DFT results

Within DFT (PBEsol), HfZrN2 (P4/mmm, no. 123) is found to have a lowest optical phonon at the zone centre (negative if imaginary) of 176.6 cm⁻¹.
CoAl2 (P-3m1) was studied in DFT (PBEsol), where its elastic constant C12 equals 97.29 GPa, its elastic constant C13 equals 58.02 GPa, its elastic constant C33 equals 294.0 GPa, its elastic constant C44 equals 58.61 GPa, its largest spin moment on one atom equals 0.508 μB and its Poisson's ratio (Hill average) equals 0.281.
InS (R3m) (on the lattice of InSe) was studied in DFT-LDA (remark: without LO-TO splitting), where its highest zone-center phonon equals 267 cm⁻¹. Experimentally, unstrained InS (Pnnm) has a highest zone-centre phonon of 317.6 cm⁻¹ (single crystal, 300 K, Raman scattering).
titanium monoaluminide (P4/nmm, no. 129) (uniaxially strained by -1.5% along [100]) was studied in r2SCAN meta-GGA, where its lowest optical phonon at the zone centre (negative if imaginary) equals 99.04 cm⁻¹.